Calculated properties

DFT (PBEsol) gives Sr2TiSnO6 (space group I4/m) (-0.5% biaxial strain in the (001) plane) a unit-cell edge length a of 5.557 Å, a unit cell dimension c of 8.058 Å, a mass density of 5.843 g/cm^3, a mean nearest-neighbour distance of 2.087 Å, a shortest bond length from O to its first coordination sphere of 1.946 Å and a maximum first-shell bond length around oxygen of 2.063 Å.
DFT (PBE) predicts that BaAlSiH (space group P3m1) has a unit-cell edge length a of 4.329 Å, a unit cell dimension c of 5.213 Å, a mass density of 3.797 g/cm^3, a mean nearest-neighbour distance of 2.152 Å, a shortest bond length from Si to its first coordination sphere of 2.533 Å and a maximum first-shell bond length around silicon of 2.533 Å. In the lab, it shows a = 4.309 Å (powder).
DFT (PBE) predicts that Sc2Fe4Al3B3 (space group Cmcm) has a calculated lowest unoccupied minus highest occupied band energy on the Brillouin-zone sampling grid (can exceed the band gap, 0 if smaller than 0.1 eV) of 0.00 eV.
r2SCAN+D3(BJ) predicts that Sb2S3 (antimony sulfide) (space group R-3m) (-1.5% biaxial strain in the (0001) plane, other dimensions held) has a calculated bandgap energy of 0.32 eV. Experimentally, unstrained Sb2S3 (orthorhombic, Pnma) has a band gap of 1.72 eV (298 K, direct).
revPBE predicts that beta-sodium disulfide (space group P6_3/mmc) has a calculated bandgap energy of 1.33 eV.
LAK gives Si2CGe (space group R3m) a mean density of states in a window of roughly ±0.2 eV centred on E_F of 0.191 states/eV per atom and a ⟨v_F⟩ of 6.561 10⁵ m/s.
PET-MAD-S 1.6 (machine-learned potential) predicts that bcc potassium has an atomic volume of 75.4 Å³ per atom. As measured, it has a volume of 75.62 Å³/atom (diffraction).
HSE06@PBE predicts that Rb2CaZnF6 (space group P4/mmm) has a calculated min. direct gap of 8.059 eV.
DFT-LDA predicts that Sn2AsBr (space group Amm2) (+3% uniaxial strain along [100]) (remark: doubtful) has a mean density of states in a window of roughly ±0.2 eV centred on E_F of 0.097 states/eV per atom.
DFT-LDA gives TiNbSi4 (space group F222) an atomic volume of 13.9 Å³ per atom.
r2SCAN meta-GGA predicts that ordered In0.5Ga0.5As (space group R-3m) has a formation energy per atom of -0.09 eV atom⁻¹.
MACE-MPA-0 (machine-learned potential) gives zinc-blende mercury selenide (space group F-43m) (on the lattice of CdSe) a Voigt–Reuss–Hill shear modulus of 11.62 GPa, an isotropic Young's modulus in the Voigt–Reuss–Hill (VRH) scheme of 32.02 GPa, an elastic constant C11 of 50.99 GPa, an elastic constant C12 of 40.32 GPa and an elastic constant C44 of 19.43 GPa. Experimentally, unstrained HgSe (F-43m) has a shear modulus of 14.8 GPa (isotropic average of measured elastic constants), a C12 of 51.05 GPa (0 K, 10 MHz ultrasonic pulse-echo) and a C44 of 23 GPa (single crystal). Experimentally, unstrained HgSe (cubic, F-43m) has a C11 of 61 GPa.
DFT (PBEsol) predicts that Sr2CdFeO4 (space group I4/mmm) (remark: doubtful) has a mean density of states in a window of roughly ±0.2 eV centred on E_F of 0.460 states/eV per atom and a DOS spin polarization near E_F of -60.52 %.
DFT (PBEsol) gives NaBrF6 (space group R-3) a mass density of 3.336 g/cm^3, a mean nearest-neighbour distance of 1.990 Å, a unit-cell edge length a of 7.392 Å, a unit cell dimension c of 6.843 Å and an average distance from the Na site to its 12 nearest neighbors of 2.771 Å.
HSE06@PBE gives Al2PAs (space group P3m1) (-1.6% uniaxial strain along [0001]) a calculated bandgap energy of 2.35 eV.
DFT (PBEsol) predicts that TaNbO5 (space group Pm) (-2% biaxial strain in the (001) plane) (remark: doubtful) has a hole eff. mass (directional harmonic avg.) of 2.234 m0.
DFT (PBE) gives GeGa2Sb2S7 (space group P3m1) a hole eff. mass (directional harmonic avg.) of 0.676 m0.
DFT (PBE) gives ordered Cd0.5Hg0.5S (space group P-4m2) a mass density of 5.916 g/cm^3, a mean nearest-neighbour distance of 2.572 Å, a unit-cell edge length a of 4.218 Å, a unit cell dimension c of 5.948 Å and an average distance from the S site to its 4 nearest neighbors of 2.581 Å.
MACE-MPA-0 (machine-learned potential) gives V6CoCu (space group P-6m2) a formation energy per atom of 0.11 eV atom⁻¹.
DFT (PBE) predicts that cubic BTO (remark: doubtful: it includes the strain energy of another functional's geometry) has a ΔE (vs. P4mm phase) of 5.34 meV/atom.
CHGNet 0.3.0 (machine-learned potential) gives 39R-SiC (space group R3m) (+2.25% uniaxial strain along [0001]) an E_strain of 3.326 meV/atom and a uniaxial tensile stress (negative in compression) of 5.250 GPa.
revPBE predicts that InSbTe3 (space group Cm) (at 2 GPa) has a calculated bandgap energy of 0.00 eV.
PET-OMAD-S (machine-learned potential) predicts that Li3As (lithium arsenide) (space group I4/mmm) (on the lattice of Li3Sb) (remark: without LO-TO splitting) has a highest-frequency Γ mode without LO–TO splitting of 307 cm-1.
PBE+D3(BJ) gives TaWS3Se (space group P3m1) (-2% biaxial strain in the (0001) plane) a calculated bandgap energy of 0.00 eV.